Calculated properties

Crystal & Symmetry & System & Functional & Remark & EA [eV] & experimental value \\
\hline
cristobalite-type GeO$_2$ & P4$_1$2$_1$2, no. 92 & (001) facet, 18.0 Å thick film & SCAN & - & 5.7 & - \\
ordered W$_{0.5}$Mo$_{0.5}$SSe & Pm, no. 6 & two-dimensional crystal, layer count 2 & LDA & doubtful & 3.8 & - \\
Sb$_2$Se$_2$Te & - & two-dimensional crystal & PBE & doubtful & 4.1 & - \\
rock-salt YN & - & (001) facet, 14.6 Å thick film & r2SCAN & - & 2.7 & - \\
GaAlN2 & P3m1 & (11-20) surface, 7.9 Å film & HSE06@PBE & - & 3.1 & - \\
GaSb & - & film, in (110) orientation,, ca. 9 Å thick, outermost antimony exchanged for arsenic & r2SCAN & - & 4.0 & - \\
GaP & - & (110) facet, 17.3 Å thick film & rSCAN & - & 4.3 & electron affinity = 3.74 eV ((110) face, photoemission ionisation energy less the band gap) \\
rhombohedral CrCl$_3$ & - & two-dimensional crystal, number of layers: 1 & LDA & - & 5.1 & - \\
9R-ZnS & R3m, no. 160 & (11-20) facet, 7.6 Å thick film & PBEsol & - & 3.5 & ZnS (cubic, F-43m): electron affinity = 3.9 eV (298 K) \\
TeI & - & chlorine substitutional on iodine (2-fold site) in a sheet, substitution level 1/16 & PBE+D3(BJ) & - & 4.6 & - \\
BiSbSeTe2 & - & sheet & PBEsol & doubtful & 4.6 & - \\
4H-SnS$_2$ & - & two-dimensional crystal, layer count 5 & r2SCAN+rVV10 & doubtful & 5.4 & SnS2 (P-3m1): electron affinity = 4.16 eV (single crystal, 300 K, slight surface contamination, possible band bending, XPS and IPES) \\
ordered Sc$_{0.5}$Ga$_{0.5}$N & P3m1, no. 156 & (11-20) facet, 10.2 Å thick film & vdW-DF-C09 & - & 2.4 & - \\
MnBi$_2$Te$_4$ & R-3m, no. 166 & two-dimensional crystal, layer count 2 & HSE06 & - & 3.9 & - \\
ZnSe & - & film, in (110) orientation,, ~10 Å thick & revPBE & - & 3.7 & - \\
rhombohedral GeTe & - & (11-20) facet, 8.5 Å thick film & MS2 & - & 4.2 & GeTe (R3m): electron affinity = 4.2 eV (2e+20 carriers per cm³, from Al-Al2O3-GeTe junction, tunnelling) \\
HfSn$_2$Se$_6$ & C2/m, no. 12 & two-dimensional crystal, layer count 2 & PBEsol & - & 5.7 & - \\
MgZn$_2$O$_3$ & - & film, in (010) orientation,, approx. thickness: 15 Å, orientation: {110} (parent cubic basis), substitution: Cd for outermost Zn & PBE & - & 4.4 & - \\
ordered In$_{0.25}$Ga$_{0.75}$S & - & two-dimensional crystal & RPBE & doubtful & 3.9 & - \\
PbZrBr$_6$ & P312, no. 149 & two-dimensional crystal, number of layers: 1 & HSE06@PBE & - & 3.5 & - \\
Pb$_3$S$_2$Se & C2/m, no. 12 & (100) facet, 6.4 Å thick film & PBE & - & 4.3 & - \\
GaAl$_2$AsSb$_2$ & P3m1, no. 156 & (11-20) facet, 6.4 Å thick film & PBE & - & 4.8 & - \\
brookite TiO$_2$ & Pbca, no. 61 & (010) facet, 13.9 Å thick film & PBE & - & 5.5 & TiO2 (rutile, P42/mnm): electron affinity = 3.9 eV (approximate) \\
LiNbO$_3$ & - & film, in (0001) orientation,, ca. 9 Å thick, outermost lithium exchanged for potassium & PW91 & - & 0.7 & - \\